DFT results

[PET-OMAD-S (machine-learned potential)] ordered TiSi0.5Ge0.5 in C2/m, no. 12, substitutional Ga on the Si site, 1 out of 7: substitution energy E_sub = 0.17 eV
[HSE06@PBE] CaCdS2O8 in Amm2, (010) surface, 3.5 Å film: theoretical direct band gap = 5.146 eV
[rev-vdW-DF2] I-Cu2WS4, sheet, N = 4 layers: theoretical energy band gap = 1.51 eV; vs expt.: Cu2WS4 (I-42m): optical gap 2.1 eV (roughly, at an unstated temperature, by diffuse reflectance, on a powder)
[PBE+D3(BJ)] Cd3Zn3S5Se in P3m1, Bi substituting for S (site 3 of 5), 1 in 15 (remark: doubtful: the moment doesn't fit the electron count, so bands are partly filled on this k-mesh): net magnetic moment of the simulation cell (spin only) = 0.753 μ_B, maximum atom-resolved spin moment = 0.154 μ_B
[DFT (LDA)] Sr3LaSi8 in C222, no. 21: density of states N(E) averaged over approximately E_F ± 0.4 eV = 0.295 states/eV per atom, energy relative to the composition-weighted average of SrSi2 and LaSi2 in their I41/amd forms = -5.781 meV per atom
[DFT (PBE)] LiCo2O4 in P2/m, Fe substituting for Co (site 2 of 2), 25% Fe: density of states N(E) averaged over approximately E_F ± 0.4 eV = 0.548 states/eV per atom, spin polarization near the Fermi level = -62.53 %, net magnetic moment of the simulation cell (spin only) = 2.999 μ_B, maximum atom-resolved spin moment = 1.761 μ_B
[r2SCAN+D3(BJ)] SnGeS4 in P3m1, neutral Sn vacancy, 24-atom cell, from the pure elements: energy of formation = 3.79 eV
[r2SCAN+D3(BJ)] (100)-oriented BaLi2GeS4 surface in I-42m, no. 121, 10.0 Å thick film: valence band maximum below the vacuum level = 6.36 eV
[DFT (PBEsol)] Hf2TiVO8 in C222, no. 21: theoretical energy band gap = 0.00 eV
[PET-MAD-S 1.6 (machine-learned potential)] Si3GeSn2 in I-4m2, no. 119: compression modulus = 64 GPa
[PET-OMAD-S (machine-learned potential)] GaAlPSb in P3m1, no. 156: G_VRH = 29.25 GPa, aggregate Young's modulus Y (VRH) = 75.48 GPa, single-crystal elastic constant C11 = 97.09 GPa, single-crystal elastic constant C12 = 43.76 GPa, single-crystal elastic constant C13 = 32.43 GPa, single-crystal elastic constant C33 = 130.2 GPa
[DFT (PBEsol)] (110)-oriented β-HgS surface in F-43m, no. 216, 8.3 Å thick film: mean NN distance = 2.480 Å, film thickness t from the outermost nuclear positions = 6.613 Å, shortest interatomic distance d_min = 2.477 Å
[DFT (PBE)] Mo2S3Se in P3m1, neutral Mo vacancy (next to 6 S), 24-atom cell (remark: doubtful: the moment doesn't fit the electron count, so bands are partly filled on this k-mesh): net magnetic moment of the simulation cell (spin only) = 1.812 μ_B, maximum atom-resolved spin moment = 0.241 μ_B
[DFT (r2SCAN)] Ga2AlPAs2 in I-4m2, no. 119: theoretical direct band gap = 1.842 eV
[DFT (PBE)] Cr3B4 in Immm, no. 71: density of states N(E) averaged over approximately E_F ± 0.2 eV = 0.638 states/eV per atom
[DFT (PBE)] Mg6AlSn in P-6m2, no. 187: cell volume per atom = 21.9 Å³/atom
[DFT (PBEsol)] Ag3NbTeS3 in R3m, no. 160: crystallographic density D_x = 4.937 g cm⁻³, mean NN distance = 2.431 Å, unit-cell edge length a = 8.704 Å, unit cell dimension c = 9.848 Å, average distance between S and its 4 nearest neighbours = 2.455 Å, average distance between Te and its 4 nearest neighbours = 2.723 Å
[PET-MAD-S 1.6 (machine-learned potential)] TiP-type ZrAs, neutral vacancy on the As sublattice (site 2 of 2), As-rich limit, 32-atom supercell: energy of formation = 3.89 eV
[DFT (PBE)] (10-10)-oriented ordered Zr0.5Ti0.5N surface in R-3m, no. 166, 3.6 Å thick film: E_vac − E_F = 3.70 eV
[DFT (PBE)] CoNi4Si10 in Immm, no. 71, neutral vacancy on the Si sublattice (next to 4 Ni), supercell of 30 atoms: average outward relaxation of the first-neighbor shell around the defect = 0.039 Å, maximum host-atom displacement Δr_max = 0.061 Å
[PBE+D3(BJ)] WMoSe4 in Pmma, sheet, 4 layers: harmonic average of the effective mass of holes over crystal directions = 0.867 m_e
[BLYP+D3] Cd6S5Se in P1: harmonic average of the effective mass of holes over crystal directions = 0.335 m_e
[hybrid DFT (HSE06)] (110)-oriented rock-salt AlN surface, 15.7 Å thick film: theoretical direct band gap = 2.476 eV; vs expt.: AlN (F-43m): smallest direct gap 5.93 eV (film, spectroscopic ellipsometry)
[RPBE] Hf2Sn2Te3SSe4, sheet (remark: doubtful): E_vac − E_F = 5.64 eV